Formula & Symmetry & Functional & Atomic volume [A^3/atom] & experiment \\
\hline
As₂Se₃ (arsenic triselenide) & #12 & SevenNet-l3i5+D3(BJ) (machine-learned potential) & 23 & volume = 23.13 Å³/atom (diffraction) \\
Ca4CdO5 & Immm & MACE-MPA-0 (machine-learned potential) & 14 & - \\
Al₂InAs₃ & #156 & PET-OMat-S (machine-learned potential) & 25 & - \\
ZrO₂ (zirconia) & #29 & DFT-PBEsol & 11 & volume = 11.28 Å³/atom (diffraction) \\
NiCoFe & #107 & DFT-PBE & 11 & - \\
Au₄Ti & #87 & DFT-PBEsol & 16 & - \\
Zn₄Mg₄Te₅Se₃ & #6 & PET-OMat-S+D3(BJ) (machine-learned potential) & 28 & - \\
FePd (iron palladium) & #166 & DFT-PBE & 14 & - \\
Tl (thallium) & #194 & DFT-PBE & 32 & volume = 28.57 Å³/atom (297 K, diffraction) \\
Y2Pd2Pb & P4/mbm & PET-OMAD-S (machine-learned potential) & 22 & volume = 21.95 Å³/atom (diffraction) \\
GaInS₂ & #164 & PBE+D3(BJ) & 24 & - \\
Ge₂SnSiO₈ & #1 & MACE-MPA-0 (machine-learned potential) & 17 & - \\